Simulation summary

When α-quartz SiO2 (P3_221) is calculated with DFT-LDA, the volume is 12 Å³/atom. When it is measured, the volume is 12.62 Å³/atom (diffraction). We ran DFT (PBEsol) on B20 NiSi (P2_13) and found that its volume is 11 Å³/atom. Experimentally, NiSi (Pnma) has a volume of 12.09 Å³/atom (diffraction). When TiVSi (P4/nmm) is calculated with DFT (r2SCAN), the volume is 14 Å³/atom. We ran PET-OMat-S (machine-learned potential) on 2H-CuYO2 (P6_3/mmc) (+0.8% biaxial strain parallel to (10-10)) and found that its volume is 16 Å³/atom. We ran PBEsol+D3(BJ) on AlN (R3m) (under uniaxial strain of -1.6% in the [0001] direction) and found that its volume is 10 Å³/atom. Experimentally, unstrained AlN (P63mc) has a volume of 10.43 Å³/atom (diffraction). We ran DFT-LDA on AlAuIrZr (F-43m) and found that its volume is 16 Å³/atom. We ran DFT (PBEsol) on NiMoTi2 (P4/mmm) and found that its volume is 14 Å³/atom. We ran DFT (PBEsol) on LuHfB4 (Pmmm) and found that its volume is 10 Å³/atom. We ran DFT (PBEsol) on Al3In2N2Sb3 (R3m) and found that its volume is 23 Å³/atom. When PtMgTe (F-43m) is calculated with DFT (PBEsol), the volume is 21 Å³/atom. When Hg3CdSeS2Te (Cm) is calculated with Stillinger-Weber (force field), the volume is 28 Å³/atom. We ran hybrid DFT (HSE06) on WY6O12 (R-3) (under uniaxial strain of +1.2% in the [0001] direction) and found that its volume is 14 Å³/atom. Experimentally, unstrained WY6O12 (R-3) has a volume of 13.45 Å³/atom (diffraction). When GaNi2Co (P4/mmm) (under uniaxial strain of -3% in the [001] direction) is calculated with hybrid DFT (HSE06) (remark: doubtful), the volume is 12 Å³/atom. When V2BiTaO10 (Amm2) is calculated with DFT (r2SCAN), the volume is 16 Å³/atom. When CdCs2S2 (Ibam) is calculated with MACE-MPA-0 (machine-learned potential), the volume is 36 Å³/atom. When SbN9 (R-3) (at 6 gigapascals) is calculated with HSE06+D3(BJ), the volume is 12 Å³/atom. We ran DFT (r2SCAN) on ZnAu2MgCa (F222) and found that its volume is 21 Å³/atom. We ran vdW-DF3-opt2 on Al2Ga2AsSb3 (P3m1) (+2% biaxial strain parallel to (11-20)) and found that its volume is 29 Å³/atom. We ran vdW-DF-C09 on Cd3MgS3Se (Cm) and found that its volume is 25 Å³/atom. We ran DFT (PBEsol) on FeB-type HfSi (Pnma) and found that its volume is 17 Å³/atom. When it is measured, the volume is 16.97 Å³/atom (diffraction). We ran hybrid DFT (HSE06) on ZnCd6Te7 (R3m) and found that its volume is 34 Å³/atom. When ZrHfO4 (I41/a) is calculated with vdW-DF2, the volume is 12 Å³/atom. When AlWNb (Imma) is calculated with DFT (PBEsol), the volume is 16 Å³/atom. When ZnS (R3m) is calculated with DFT (PBEsol), the volume is 19 Å³/atom. As measured, ZnS (4-layer polytype, P63mc) has a volume of 19.81 Å³/atom (diffraction).